Simulation summary

* orthorhombic Pb5Se3Te2 in Immm, No. 71: HSE computed direct band gap 0.802 eV
* Al4SeS3 in Cm, on the lattice of Ga4SeS3: HSE06+D3(BJ) computed direct band gap 1.718 eV
* cubic LiZrRhSn in F-43m, No. 216, under biaxial strain of -0.75% in the (001) plane: HSE computed direct band gap 2.367 eV
* rhombohedral antimony selenide bromide in R3m, No. 160: HSE06+D3(BJ) computed direct band gap 1.290 eV
* cubic barium difluoride in Fm-3m, No. 225, under biaxial strain of +0.8% in the (110) plane: HSE computed direct band gap 8.834 eV [measured: unstrained BaF2 (Fm-3m): smallest direct gap 11.0 eV (far-UV reflectance)]
* cubic Rb2PdH6 in Fm-3m, No. 225, uniaxial strain ε = +0.8% along [110]: rSCAN computed direct band gap 3.800 eV
* CsK2BiF6 in R3, at 3 GPa: GW (G0W0 from r²SCAN) computed direct band gap 7.721 eV
* AgAlGeSe4 in I-4: PBEsol0 computed direct band gap 3.053 eV
* rhombohedral bismuth triselenide in R-3c, No. 167: PBEsol+D3(BJ) computed direct band gap 0.966 eV [measured: Bi2Se3 (tetradymite, R-3m): band gap 0.27 eV (298 K)]
* rhombohedral Na2PbSnCl6 in R3, No. 146: DFT-LDA computed direct band gap 3.252 eV
* rhombohedral InAlN2 in R-3m, No. 166, at p = 12 GPa: TASK computed direct band gap 3.972 eV [measured: Al0.5In0.5N (alloy, wurtzite, P63mc): optical gap 2.56 eV (film, sputtered on sapphire, degenerate n-type 10^20-10^21 cm-3, Burstein-Moss shifted)]
* tetragonal GaAlPBi in P-4m2, No. 115: HSE computed direct band gap 0.363 eV
* cubic ZrRuFeSn in F-43m, No. 216: HSE computed direct band gap 1.297 eV
* orthorhombic Cd3STe2 in Cmc21, No. 36: HISS computed direct band gap 2.068 eV
* tetragonal Sr2Ca2Sb2S in I4/mmm, No. 139: r²SCAN-L computed direct band gap 1.378 eV
* monoclinic Cs4AuI2Cl in P2/m, No. 10: HSE computed direct band gap 4.103 eV